Computed values

We ran HSE06 on ordered Sc0.5In0.5N (space group Pm) and found that its calculated widest gap near the Fermi level is 2.599 eV and its calculated gap between filled and empty levels is 2.599 eV.

When ScRh3 (space group Pm-3m) is calculated with optB88-vdW, the density of states within about 0.2 eV of the Fermi level is 0.873 states/eV per atom and the mean Fermi velocity is 4.167 10⁵ m/s.

When a neutral Ba vacancy in Ba2Au5Ge3 (space group P-4m2) (30-atom cell) is calculated with PBEsol, the density of states within about 0.4 eV of the Fermi level is 0.361 states/eV per atom.

We ran optB88-vdW on an Ag(Ni) center (site 2 of 4) in Mn2Fe5Ni7 (space group P4/mmm) (Ag doping level: 14.3%) (remark: doubtful) and found that its net spin moment of the cell is 19.26 μB.

We ran r²SCAN on Li substituting for Cu in L12 AuCu3 (space group Pm-3m) (1 in 24) and found that its lattice constant a is 3.737 Å, its mean distance from the doped site to its 12 nearest neighbours is 2.654 Å and its change in volume per atom is 0.064 %.

We ran optB88-vdW on Pd substituting for Ni in Ti2NiB2 (space group P4/mbm) (1 in 8) and found that its density of states within about 0.4 eV of the Fermi level is 0.632 states/eV per atom.

When a Fe(Ir) center in Cs2IrClBr5 (space group I4mm) (sublattice concentration 1/4) is calculated with HSE06 (remark: doubtful), the net spin moment of the cell is 5.701 μB and the largest spin moment on one atom is 3.940 μB.

We ran EAM (force field) on Pt2Pd7 (space group P-62m) and found that its bulk modulus is 174 GPa.

When the (110) surface of IrCo2Ni2Al5 (space group P4mm) (4.1 Å film) is calculated with PBEsol, the net moment is 0.0 μB/atom.

We ran PBEsol on an As(Ge) center in TaNb2Ge2 (space group P4/mbm) (sublattice concentration 1/12) and found that its density of states within about 0.4 eV of the Fermi level is 0.570 states/eV per atom.

When the (11-20) surface of Ag3Cu (space group P-6m2) (8.4 Å film) is calculated with PET-OMAD-S (machine-learned potential), the surface energy is 1.2 J/m2.

We ran PBEsol on a Sr(Ba) center in barium zinc pyrophosphate (BaZnP2O7) (space group P-1) (sublattice concentration 1/4) (remark: doubtful: the cell isn't fully relaxed) and found that its substitution energy is 0.2 eV.

We ran PBEsol on a neutral Sr vacancy (site 2 of 2) in Sr4HfCoO8 (space group Cmmm) (28-atom cell) and found that its density of states within about 0.4 eV of the Fermi level is 0.439 states/eV per atom, its spin polarisation near the Fermi level is -71.90 %, its net spin moment of the cell is 4 μB and its largest spin moment on one atom is 1.157 μB.

We ran PBEsol on NbRuNiAl (space group F-43m) and found that its energy of formation is -0.4 eV/atom.

We ran r²SCAN on the (100) surface plane of MgBeZn2O4 (space group I-42m) (film 4.4 angstroms in thickness) and found that its mean distance to the nearest neighbour is 1.746 Å, its distance between the film's outermost nuclei is 3.740 Å and its shortest distance between two atoms is 1.596 Å.

When a Vac(Se) (q = 0) center (next to 3 Hf) in Hf2SnSe6 (space group C2/m) (27-atom supercell, referenced to the pure elements) is calculated with LDA (remark: doubtful: it includes the strain energy of another functional's geometry), the defect formation energy is 2.1 eV.

When La4Pt3AuGe8 (space group Cm) is calculated with PET-MAD-S 1.6 (machine-learned potential), the transverse speed of sound in a polycrystal is 1.867 km/s and the elastic Debye temperature is 224.3 K.

We ran HSE06+D3(BJ) on a Bi(Te) (q = 0) center (site 2 of 5) in Bi3SbSTe5 (space group Cm) (30-atom host supercell) and found that its calculated widest gap near the Fermi level is 0.627 eV and its calculated gap between filled and empty levels is 0.000 eV.

We ran rMGGAC on a Se(Si) center in eulytine (bismuth orthosilicate) (sublattice concentration 1/6) and found that its calculated widest gap near the Fermi level is 3.454 eV and its calculated gap between filled and empty levels is 3.454 eV. When undoped Bi4Si3O12 (I-43d) is measured, the optical gap is 4.35 eV (single crystal, transmission cut-off wavelength).

When Hf2WTiTe8 (space group C2/m) is calculated with rev-vdW-DF2, the density of states within about 0.4 eV of the Fermi level is 0.551 states/eV per atom.

When Ru3Pd3Al4Ga2 (space group C2/m) is calculated with SG4, the density of states within about 0.4 eV of the Fermi level is 0.243 states/eV per atom.

We ran HSE03 on ordered Ta0.2Nb0.8 (space group I4/m) and found that its calculated band gap is 0.0 eV.

When the (010) surface of Ge2Sb2SeTe4 (space group Cm) (8.9 Å film) is calculated with HSE06, the electron affinity is 4.5 eV.

We ran PBEsol on a C(i) (q = 0) center in Nb13Au3 (space group Pmmm) (32-atom host supercell) and found that its density of states within about 0.4 eV of the Fermi level is 0.978 states/eV per atom.